When orthorhombic WMn2B4 (space group Immm, #71) is calculated with PBEsol, the shear modulus is 216 GPa and the Young's modulus is 529 GPa.
When monoclinic ErSiBO5 (space group P2_1/c, #14) is calculated with r2SCAN, the shear modulus is 92 GPa and the Young's modulus is 232 GPa.
When monoclinic Ga2GeO5 (space group P2/m, #10) is calculated with r2SCAN, the shear modulus is 59 GPa and the Young's modulus is 152 GPa.
We ran r2SCAN on tetragonal Ta3Co2Ni4 (space group I4/mmm, #139) and found that its shear modulus is 90 GPa and its Young's modulus is 237 GPa.
When orthorhombic Ba3ZnO4 (space group Pmc2_1, #26) is calculated with r2SCAN, the shear modulus is 27 GPa and the Young's modulus is 72 GPa.
When cubic Ba2PbTiO6 (space group Fm-3m, #225) is calculated with r2SCAN+rVV10, the shear modulus is 93 GPa and the Young's modulus is 232 GPa.
When orthorhombic W16Mo15Ga (space group Immm, #71) is calculated with r2SCAN, the shear modulus is 138 GPa and the Young's modulus is 357 GPa.
We ran r2SCAN on ZrIn (space group P4/mmm) and found that its shear modulus is 55 GPa and its Young's modulus is 140 GPa.
When rhombohedral BaMg6Al6Ti2O20 (space group R-3, #148) is calculated with r2SCAN+U, the shear modulus is 99 GPa and the Young's modulus is 249 GPa.
When orthorhombic CaTi4Sn3O12 (space group Pmmn, #59) is calculated with r2SCAN, the shear modulus is 46 GPa and the Young's modulus is 113 GPa.
We ran r2SCAN+U on orthorhombic HfV2O7 (space group Pmmn, #59) and found that its shear modulus is 20 GPa and its Young's modulus is 55 GPa. Experiment gives HfV2O7 (Pa-3) a Young's modulus of 73 GPa (film, nanoindentation).
When trigonal Mg4SnGe11Se24 (space group P312, #149) is calculated with r2SCAN+rVV10, the shear modulus is 19 GPa and the Young's modulus is 49 GPa.